Computed values

* RbCuMgF4 [P4/mmm, no. 123]: SevenNet-0 (machine-learned potential) (remark: without LO-TO splitting) highest-frequency Γ mode without LO–TO splitting 519 1/cm
* cubic PbZrO3 [Pm-3m], on the lattice of BaZrO3: PBE (remark: without LO-TO splitting) highest-frequency Γ mode without LO–TO splitting 476 1/cm
* Al4P3As [Amm2]: PBE (remark: without LO-TO splitting) highest-frequency Γ mode without LO–TO splitting 417 1/cm
* NbBPb2 [R3m, no. 160]: PET-OMat-S (machine-learned potential) (remark: doubtful: it relaxed to a cell whose proportions differ from the given one's by over 8%; without LO-TO splitting) highest-frequency Γ mode without LO–TO splitting 437 1/cm
* Al2NP [R3m, no. 160], biaxial ε∥ = -2%, (0001) plane: PBE+D3(BJ) (remark: without LO-TO splitting) highest-frequency Γ mode without LO–TO splitting 654 1/cm
* Pb2RuSnO6 [P4/mmm, no. 123]: MACE-MPA-0 (machine-learned potential) (remark: without LO-TO splitting) highest-frequency Γ mode without LO–TO splitting 704 1/cm
* TiSi [Cmmm, no. 65], biaxial ε∥ = +2.25%, (001) plane: PBE (remark: without LO-TO splitting) highest-frequency Γ mode without LO–TO splitting 347 1/cm
* MgGeN2 [P3m1, no. 156], biaxial ε∥ = -1.5%, (0001) plane: PBE+D3(BJ) (remark: without LO-TO splitting) highest-frequency Γ mode without LO–TO splitting 825 1/cm
* ordered CuIn0.5Al0.5O2 [P2/m, no. 10]: PBEsol (remark: without LO-TO splitting) highest-frequency Γ mode without LO–TO splitting 702 1/cm
* SiGe [R3m]: PBE (remark: without LO-TO splitting) highest-frequency Γ mode without LO–TO splitting 398 1/cm [measured: Si0.5Ge0.5 (diamond-type random alloy, Fd-3m): highest zone-centre phonon 490 cm⁻¹ (film, 300 K, Raman scattering)]
* W3SeO12 [Pmm2, no. 25]: SevenNet-l3i5 (machine-learned potential) (remark: without LO-TO splitting) highest-frequency Γ mode without LO–TO splitting 1023 1/cm
* SiO2 [P6322, no. 182], biaxial ε∥ = -1.2%, (0001) plane: PBE (remark: without LO-TO splitting) highest-frequency Γ mode without LO–TO splitting 1229 1/cm [measured: unstrained SiO2 (rutile (stishovite), P42/mnm): highest zone-centre phonon 967 cm⁻¹ (Raman scattering)]